Formula  Space group  System  Theory  Remark  Result
monoclinic MoO₃ (molybdic anhydride)  Pc  -  DFT-r2SCAN  -  net magnetic moment μ 0.0 μB/atom
Li2Mg3BeIn2Te8  P1  -  r2SCAN+rVV10  -  density 4.44 g cm⁻³; energy relative to competing phases 18 meV per atom; cohesive energy 3.17 eV/atom
monoclinic hafnium nitride Hf₉N₁₀  P2/m  -  DFT-r2SCAN  -  density 12.59 g cm⁻³; cohesive energy 7.41 eV/atom; density of states at the Fermi energy 0.262 per eV per atom
monoclinic tin arsenide Sn₅As₆  C2/m  -  DFT-r2SCAN  -  net magnetic moment μ 0.0 μB/atom
perovskite yttrium orthoscandate  -  -  DFT-HSE06  -  ion-clamped dielectric constant 4.07; min. optical phonon freq. (Γ point) 97 cm-1; top of the phonon spectrum at Γ with the LO–TO correction applied 715 cm-1
orthorhombic tantalum platinum boride Ta₇PtB₈  Pmmm  -  DFT-r2SCAN  -  γ (most stable face and termination) 2.29 J m-2; top-view Pt coverage of the most stable facet 77 %
ScNbFeAl3  R-3m  (11-26) surface  DFT-r2SCAN  -  surface energy γ 1.8 J m-2
tetragonal Hf₂₆Nb₂Mo₄C₁₉N₁₃  P4/mmm  -  DFT-r2SCAN  -  shear modulus G 187 GPa; Young's modulus 454 GPa
orthorhombic AgAu₂Sc₆Ga₃O₁₅  Cmc2₁  -  DFT-HSE06  -  calculated electronic band gap E_g with SOC included 2.99 eV
orthorhombic Sc₂HfSiO₄(AsO₄)₂  Imma  (0 1 0) facet  DFT-r2SCAN  -  ionization energy 7.5 eV
rhombohedral BaCe₂Ir₅ intermetallic  R3̄m  spin-restricted  DFT-r2SCAN  -  atomic volume 26 Å³/atom
monoclinic calcium magnesium nitride Ca₅Mg₄N₆  P2₁/c  lanthanum-for-calcium substitution  a hydrogen-like model (on r2SCAN's band mass)  a hydrogen-like estimate  HSE06 energy separation between the deepest defect level and the nearest band edge 0.01 eV; HSE06 lanthanum donor ionization energy 0.01 eV
monoclinic Ti₃CuAu₂ intermetallic  P2₁/m  neutral missing copper atom  DFT-r2SCAN  -  total magnetic moment difference (cell with one vacancy minus perfect cell) 0.71 μB
monoclinic Ir₂Sb₂TeS  P2₁  -  r2SCAN+rVV10  -  net magnetic moment μ 0.0 μB/atom
monoclinic P₂O₃ (phosphorus(III) oxide)  P2₁  -  DFT-HSE06  -  calculated minimum vertical gap between the valence and conduction bands 1.87 eV
orthorhombic LiCuSiS₃  C222₁  -  DFT-HSE06  -  calculated band-gap energy 3.1 eV
EuZn7Ni8(CN)32  I222  -  DFT-r2SCAN  the magnetic order is undecided  net magnetic moment μ 0.1 μB/atom
triclinic AgRe₈Te₈Se₈Cl₃₁  P1  -  HSE06+D3  -  calculated band-gap energy 2.1 eV
LiAlSnSiN4  I-4  -  DFT-r2SCAN  -  formation energy from the elements -0.9 eV/atom
CsIrAs2Se6  C2/m  -  r2SCAN, over all directions  -  CBM effective mass 0.34 m_e
tetragonal lanthanum tungsten boride LaW₄B₄  P4₂/n  (2 1 0) facet  DFT-r2SCAN  -  surface energy γ 2.3 J m-2
monoclinic scandium platinum telluride Sc₅Pt₂₆Te₁₀  P2/m  -  DFT-r2SCAN  -  equilibrium crystal shape (ECS) flatness 8.41; relative area of the most exposed facet family in the Wulff construction 82 %; mean surface energy of the equilibrium morphology 0.30 J m-2; sphericity of the Wulff shape 0.48
Ni2GeTe  R3m  -  DFT-r2SCAN  -  atomic volume 17 Å³/atom
monoclinic strontium calcium oxide Sr₄CaO₅  C2/m  -  a hybrid's calculation of manganese's light (HSE06 ΔSCF on r2SCAN+U's structure, scaled to measurement)  -  emission energy E_em of Mn²⁺ 2.13 eV
tetragonal lanthanum cobalt silicide LaCoSi₃  I4mm  (1 1 2) facet, spin-restricted  DFT-r2SCAN  -  surface energy γ 1.3 J m-2
tetragonal Ti₂FeHg intermetallic  P4/nmm  -  DFT-r2SCAN  -  shear modulus G 39 GPa; Young's modulus 103 GPa
orthorhombic ZnGa₂SiN₄  Pmn2₁  -  DFT-r2SCAN  -  hole effective mass in the heaviest direction 1.92 m_e; VB1–VB2 splitting at the VBM 0.42 eV; smallest energy separation to the next band among states near the valence band maximum 0.00 eV; magnitude of the exchange splitting of the valence band edge 0.00 eV
rhombohedral lead iridium sulfide Pb₃Ir₂S₃  R3̄  -  DFT-HSE06  -  calculated minimum vertical gap between the valence and conduction bands 0.58 eV
monoclinic HfSnCl₂F₄  Cm  -  optB86b-vdW  -  calculated band-gap energy 4.0 eV
hexagonal potassium tungsten telluride KW₃Te₃  P6₃/m  -  r2SCAN+rVV10  -  net magnetic moment μ 0.0 μB/atom
cubic Ag₂AuAl intermetallic  F4̄3m  -  DFT-r2SCAN  -  shear modulus G 16 GPa; Young's modulus 46 GPa
tetragonal strontium hafnium nitride SrHfN₂  P4/nmm  start: r²SCAN, carriers: holes  G0W0 from r2SCAN, with spin-orbit coupling where it matters, averaged at 300 K, over all directions  -  average hole effective mass (G0W0) 0.66 m_e